First-principles data

orthorhombic B2NP (Pmma) was studied in PET-MAD-S 1.6+D3(BJ) (machine-learned potential) (remark: without LO-TO splitting), where its top zone-centre optical mode equals 1258 cm⁻¹.

Within LDA, PtN2 (Pa-3) (-0.5% biaxial strain in the (111) plane) (remark: doubtful) is found to have an effective mass of electrons of 0.83 m_0.

rhombohedral MoIn6O12 (R-3) was studied in PBEsol, where its G_VRH equals 62.51 GPa, its Young's modulus (Voigt–Reuss–Hill average) equals 166.2 GPa, its stiffness matrix element C11 equals 230.8 GPa, its stiffness matrix element C12 equals 123.7 GPa and its stiffness matrix element C13 equals 120.6 GPa.

Within B3LYP, triclinic C4H5NO4S (P-1) (+1.5% (001) biaxial strain) is found to have a calculated band gap Eg of 5.34 eV.

Within mBEEF, trigonal GaMnInCl6 (P312) (spin polarization neglected) is found to have a cell volume per atom of 26.7 Å^3/atom.

Within r2SCAN+D3(BJ), orthorhombic vanadium disulfide (Fmm2) is found to have a cell volume per atom of 17.6 Å^3/atom.

Within MGGAC, monoclinic GaZnAgSe3 (Cm) (+0.5% uniaxial strain parallel to [010]) is found to have a calculated direct gap Eg,dir of 1.203 eV.

R-niobium pentoxide (-2% (010) biaxial strain) was studied in r2SCAN, where its cell volume per atom equals 13.6 Å^3/atom. Measurements on unstrained Nb2O5 (C2/m) find a volume of 14.64 Å³/atom (diffraction).